Crystal; Symmetry; Case; experiment; Theory; Remark; Result
GeSi3C3Sn; Pmm2; -; -; GFN1-xTB (tight binding); -; V/N 13.8 Å^3/atom
zinc-blende GaAs; F-43m; -; volume = 22.59 Å³/atom (diffraction); GGA-PBEsol; -; V/N 23.0 Å^3/atom
MgZnSe2; P3m1; -0.8% biaxial strain in the (0001) plane; -; LDA (VWN); -; calculated direct band gap 1.483 eV
S₄SnZr; -; two-dimensional (2D) nanosheet; -; GLLB-SC; -; hole effective mass (harmonic mean over directions) 0.408 m₀
TaW₃; Ama2, No. 40; +1.5% uniaxial strain along [001]; -; EAM (force field); -; V/N 17.1 Å^3/atom
AsI₄Li; C2/m, No. 12; -; -; PBEsol+D3; -; m_e* 0.36 m₀
MgO₂Zn; Cm, No. 8; -1.2% uniaxial strain along [010]; -; r²SCAN; -; "a 10.68 Å; b-axis lattice constant 3.194 Å; cell parameter along the c axis 9.172 Å; density 4.289 g cm⁻³; mean nearest-neighbour distance 1.964 Å; distance from zinc to the closest atom in its first coordination shell 1.974 Å"
ZrWMo2N4; P2/m; at 4.5 GPa; -; r²SCAN; -; "longest center-to-vertex distance in the Mo coordination polyhedron 2.219 Å; ΔV/V -1.302 %"
CoMnNi₂; Pmmm, No. 47; +0.5% uniaxial strain along [001]; -; r²SCAN; -; "electronic density of states near the Fermi level (within about 0.4 eV) 0.869 states/eV per atom; maximum local spin moment 3.380 Bohr magnetons"
CN₃Ta₂W₂; Imm2, No. 44; +2.4% uniaxial strain along [100], other dimensions held; -; r²SCAN; -; "electronic density of states near the Fermi level (within about 0.2 eV) 0.239 states/eV per atom; total energy per atom referenced to zero strain 12.48 meV per atom; tension-positive uniaxial stress 15.57 GPa"
Y3GaAs4; P3m1; at 8 GPa; -; GGA-PBE; -; "a 4.649 Å; cell parameter along the c axis 11.18 Å; density 5.048 g cm⁻³; mean nearest-neighbour distance 2.684 Å; mean radius of the first coordination shell around the arsenic site 2.714 Å"
CaCdS₈Sn₆; P4̄2m, No. 111; -; -; MACE-MPA-0 (machine-learned potential); without LO-TO splitting; maximum zone-center phonon frequency (no LO-TO splitting) 250 1/cm
Mg2ZnO3; Immm; +4.5% biaxial strain in the (001) plane, other dimensions held; -; CHGNet 0.3.0+D3(BJ) (machine-learned potential); -; "total energy per atom referenced to zero strain 40.28 meV per atom; half-trace of the in-plane stress tensor (compression negative) 13.91 GPa"
Ag₆AuPd; P4/mmm, No. 123; -; -; SevenNet-0 (machine-learned potential); -; "elastic stiffness constant C44 23.62 GPa; Voigt-Reuss-Hill Poisson ratio ν_VRH 0.417; longitudinal wave velocity of the polycrystalline aggregate 3.348 km s⁻¹; aggregate shear-wave velocity V_S 1.265 km s⁻¹; Debye temperature from elastic constants 163.9 K"
2H-copper indium oxide; -; -; CuInO2 (R-3m): volume = 13.60 Å³/atom (diffraction); MACE-MPA-0 (machine-learned potential); -; V/N 14.4 Å^3/atom
Cl₂F₂Ti; Cmmm, No. 65; -0.5% biaxial strain in the (010) plane; -; r2SCAN+D3(BJ); -; V/N 22.3 Å^3/atom
CoNiRuSi₆; I4mm, No. 107; -; -; MACE-MPA-0 (machine-learned potential); -; ΔH_f -0.40 eV/atom
Ni6GeSi5; Pmm2; -; -; r²SCAN; -; electronic density of states near the Fermi level (within about 0.4 eV) 0.264 states/eV per atom
AuBa₂S₄Sb; Pmmm, No. 47; at 1.5 GPa; -; GGA-PBEsol; -; V/N 26.6 Å^3/atom
LiNb₂O₅; Cmmm, No. 65; -; -; MACE-MPA-0 (machine-learned potential); -; softest optical mode frequency at q = 0 (negative if unstable) -284.9 1/cm
InAuAl2P4; Pmm2; -; -; AM05; -; electronic density of states near the Fermi level (within about 0.2 eV) 0.359 states/eV per atom
full-Heusler MnNi₂Sn; -; -; saturation moment per atom = 0.995 μB (L2_1 Heusler); RPBE; -; magnetization M 1.03 μ_B/atom
NaCl-type sodium bromide; -; -; volume = 26.65 Å³/atom (305 K, diffraction); GGA-PBEsol; -; V/N 26.1 Å^3/atom
AlAs₂Ga₂P; Cm, No. 8; -1% biaxial strain in the (001) plane; -; GGA-PBE; -; hole effective mass (harmonic mean over directions) 0.191 m₀